| formula | symmetry | system | theory | remark | calculated band gap [eV] | expt. |
|---|---|---|---|---|---|---|
| Sn5C4Si3 | P3m1 | - | HSEsol | - | 0.00 | - |
| Ca2AuP | R3m | - | PBE0 | - | 1.32 | - |
| Re5Ga | Cmmm | +1.5% biaxial strain in the (100) plane | MS-PBEl | - | 0.00 | - |
| Mo2RhCu | P4/mmm | - | PBEsol+DMFT | - | 0.00 | - |
| O3-lithium cobalt oxide | - | - | PBEsol+U | - | 2.79 | - |
| SnZnSeTe | P63mc | - | LDA+SOC | - | 0.32 | - |
| RbMgAgTe2 | I-4m2 | +0.5% uniaxial strain along [001] | PBEsol | - | 1.46 | - |
| PdAg7 intermetallic | Fm-3m | - | LDA | - | 0.00 | - |
| indium monosulfide (InS) | Pnnm | - | HISS | doubtful: the result may owe much to the strain of another method's geometry | 2.56 | band gap = 2.11 eV (orthorhombic, single crystal, 10 K, optical absorption) |
| Ba2CuAgCd2S5 | Cm | (001) in-plane biaxial strain of +2.25%, no out-of-plane cell relaxation | HSE06 | - | 1.87 | - |
| Mg5OSe4 | Immm | - | r2SCAN+D4 | - | 2.05 | - |
| vanadium tin oxide VSnO4 | I41md | - | HSE06 | - | 2.61 | - |
| CsKRb2Li4Te4 | I4mm | -1.5% biaxial strain in the (001) plane | mBJ | - | 3.70 | - |
| CuAu-ordered copper indium sulfide | - | - | HSEsol | - | 1.18 | CuInS2 (I-42d): band gap = 1.54 eV (direct) |
| C2I4S2 | P21/c | - | mBEEF | - | 1.77 | - |
| ZrPt2S5Se | P3m1 | fixed TiPt2S5Se cell | HISS | - | 0.93 | - |